Simulation summary

crystal	symmetry	system	method	remark	formation energy [eV/atom]	observed
rhombohedral samarium scandium arsenide (SmScAs$_{2}$)	R$\bar{3}$m, No. 166	-	r²SCAN	-	-1.55	-
rhombohedral Y$_{2}$Ir$_{3}$Ga intermetallic	R$\bar{3}$m, No. 166	-	r²SCAN	-	-0.91	-
tetragonal Co$_{2}$Cu intermetallic	I4/mmm, No. 139	-	GGA-PBEsol	-	0.12	-
orthorhombic MoWCr$_{2}$Ni$_{2}$ intermetallic	Pmma, No. 51	2/2 SL	r2SCAN-L	doubtful: it includes the strain energy of another functional's geometry	0.08	-
Co1 Mn2 Rh1 Zn4	P4/mmm	superlattice with 2/2 periodicity	r²SCAN	-	-0.23	-
monoclinic KNaNbCl$_{2}$Br$_{4}$	Cm, No. 8	1/1 SL	SevenNet-0 (machine-learned potential)	-	-1.45	-
Ba4SeSTe2	Pmm2, No. 25	-	r²SCAN	-	-2.24	-
VAgAu	Cm	1 + 1 superlattice	GGA-PBEsol	-	0.13	-
orthorhombic Nb$_{2}$Mo$_{4}$Co$_{3}$Ru$_{3}$ intermetallic	Pmm2, No. 25	2/2 SL	r²SCAN	doubtful: it includes the strain energy of another functional's geometry	0.21	-
BaPbBr	R-3m	-	HSE	doubtful: it includes the strain energy of another functional's geometry	-1.47	-
monoclinic In$_{2}$Ga$_{2}$AsPSb$_{2}$	P2, No. 3	2/2 SL	r2SCAN+D3(BJ)	doubtful: it includes the strain energy of another functional's geometry	-0.26	-
tetragonal lanthanum yttrium carbide (LaYC$_{4}$)	P4/nmm, No. 129	2/2 SL	PET-OMat-S (machine-learned potential)	-	-0.24	-
hexagonal iridium germanide (IrGe)	P6$_{3}$/mmc, No. 194	-	r²SCAN	-	-0.30	IrGe (Pnma): formation enthalpy -66.2 kJ/mol (by direct synthesis calorimetry)
orthorhombic In$_{3}$Ga$_{3}$P$_{4}$As$_{2}$	C222, No. 21	2/2 SL	MS2	doubtful: it includes the strain energy of another functional's geometry	-0.29	-
orthorhombic TiBrClI$_{2}$	Cmmm, No. 65	1/1 SL	r²SCAN	doubtful: it includes the strain energy of another functional's geometry	-1.30	-
monoclinic RhLiZnGa intermetallic	Pm, No. 6	1/1 SL	GGA-PBEsol	-	-0.44	-